First-principles data

Crystal, Symmetry, Case, observed, Theory, Remark, Result
alpha-gallium oxide, -, -, "Ga2O3 (C2/m): volume = 10.44 Å³/atom (273 K, diffraction)", DFT (r2SCAN), -, cell volume per atom 9.7 Å³ per atom
Cu2CdSiS2Se2, C2, "Cd-site Ga, 1/4 substitution", -, DFT (r2SCAN), doubtful, total magnetization of the cell 0.111 Bohr magnetons; largest local magnetic moment (spin contribution) 0.026 Bohr magnetons
Ag3CuCo2Sn2, R-3m, "neutral Cu-on-Co antisite, 32-atom cell, from the pure elements", -, hybrid DFT (HSE06), doubtful: it includes the strain energy of another functional's geometry, defect formation enthalpy ΔH_f 0.19 eV
Sc6Cu5Zn, Cmmm, "(010) surface, film thickness 20.5 Å", -, hybrid DFT (HSE06), -, WF 3.63 eV
InNiBi, F-43m, "(110) surface, 4.5 Å film", -, DFT (r2SCAN), -, average nearest-neighbour interatomic distance 2.554 angstrom; vertical distance between the film's topmost and bottommost nuclei 2.931 angstrom; shortest interatomic contact 2.468 angstrom
Sc3PdO, I4/mcm, "(100) surface, film thickness 9.0 Å", -, hybrid DFT (HSE06), -, calculated band gap 0.00 eV
Ti2TaMoPt4Al8, Fmm2, -, -, DFT (r2SCAN), -, formation enthalpy -0.50 eV per atom
In2GaAlSe6, C2/c, "(010) surface, film thickness 8.2 Å", -, hybrid DFT (HSE06), -, calculated lowest direct band-gap energy E_dir 1.371 eV
Cr2NiB2, P4/mbm, "B-site N, 1/16 substitution", -, DFT-PBEsol, -, energy of substitution 1.76 eV
TaPd, P4/mmm, "(110) surface, film thickness 5.9 Å", -, AM05, -, mean density of states in a window of roughly ±0.2 eV centred on E_F 0.763 states/eV per atom
Zr2InN, P63/mmc, "Zr-site Sc, 1/16 substitution", -, HISS, -, mean density of states in a window of roughly ±0.4 eV centred on E_F 0.305 states/eV per atom
TiNbCAs, P-3m1, "(11-20) surface, film thickness 6.5 Å", -, DFT-PBEsol, -, WF 4.17 eV
MgNi3F8, R-3m, -, -, vdW-DF, -, magnetic moment per atom 0.50 μ_B/atom
Ga2Al2N3P, R3m, "(11-20) surface, 4.9 Å film", -, DFT (r2SCAN), -, calculated lowest direct band-gap energy E_dir 1.384 eV
Al2BAs3, Imm2, "neutral B self-interstitial, 30-atom simulation cell, with respect to the elemental phases", -, DFT (LDA), doubtful: it includes the strain energy of another functional's geometry, defect formation enthalpy ΔH_f 2.29 eV
SrMgAl4, P6/mmm, "(10-10) surface, 12.0 Å film", -, DFT (r2SCAN), -, surface energy σ 1.02 J m⁻²
cubic Laves phase NbCr2, -, "Nb-site Zr, 1/8 substitution", -, DFT-PBEsol, -, mean density of states in a window of roughly ±0.4 eV centred on E_F 1.063 states/eV per atom
Li2PtF6 (lithium hexafluoroplatinate(IV)), P42/mnm, "(100) surface, film thickness 9.3 Å", -, hybrid DFT (HSE06), -, electron affinity χ 7.90 eV
SrMg2PtGe, I4mm, "(100) surface, film thickness 8.8 Å", -, optB88-vdW, -, WF 3.58 eV
CsRb2TcO4, I-42m, -, -, hybrid DFT (HSE06), -, density 4.346 g/cm^3; average nearest-neighbour interatomic distance 2.206 angstrom; a 6.611 angstrom; c 8.143 angstrom; average distance from Cs to its 4 nearest neighbors 3.058 angstrom; average distance from Rb to its 4 nearest neighbors 2.805 angstrom
RbK2Bi, Fm-3m, "Sr substituting for Rb, 1 in 8", -, DFT-PBEsol, "doubtful: the moment doesn't fit the electron count, so bands are partly filled on this k-mesh", calculated gap between the highest occupied and lowest unoccupied levels 0.000 eV
SrSnO3, Imma, "P substituting for O (4-fold site), 2.78% P", -, DFT (r2SCAN), -, total magnetization of the cell 1 Bohr magnetons; largest local magnetic moment (spin contribution) 0.482 Bohr magnetons
MgZrSc5Sn, Amm2, -, -, DFT-PBEsol, -, mean density of states in a window of roughly ±0.4 eV centred on E_F 1.358 states/eV per atom; arithmetic mean of the Voigt and Reuss shear moduli 37.97 GPa; aggregate Young's modulus Y (VRH) 95.85 GPa; highest zone-center phonon frequency of the computed cell 251.1 cm^-1; MgZr6Sn–MgSc6Sn mixing energy (P-6m2 endmembers as reference) 13.88 meV/atom; ν_VRH 0.262
Ba3SrMg2Si4O14, Cm, -, -, LMBJ, doubtful, directional harmonic mean hole mass ⟨1/m_h*⟩⁻¹ 4.808 m_0
Ti2Ta2Co, I4/mmm, -, -, BEEF-vdW, -, spin polarization ratio near the Fermi energy -0.74 %; largest local magnetic moment (spin contribution) 0.625 Bohr magnetons
TiTa2Mo6, P-31m, "(11-20) surface, 7.7 Å film", -, BEEF-vdW, -, calculated band gap 0.00 eV
Rb2MgFeH6, P-3m1, -, -, v2-sregTM, -, electron effective mass 1.45 m_0
RaPdO3, P63mc, "neutral O vacancy, cell size N_atoms = 30", -, DFT-PBEsol, -, calculated gap between the highest occupied and lowest unoccupied levels 0.638 eV
Al5N4P, I-4m2, "neutral P-on-N antisite (site 1 of 2), 50-atom cell, from the pure elements", -, PET-OMat-S (machine-learned potential), -, defect formation enthalpy ΔH_f 2.52 eV
Y3Sc3RuBi2, P31m, -, -, DFT (r2SCAN), -, mean density of states in a window of roughly ±0.4 eV centred on E_F 0.865 states/eV per atom
Ca4ZnAl, P4/mmm, "(110) surface, film thickness 7.8 Å", -, DFT (r2SCAN), -, WF 3.05 eV
Sc6Ge2PTe3, C2/m, "(010) surface, film thickness 11.8 Å", -, hybrid DFT (HSE06), -, calculated band gap 0.00 eV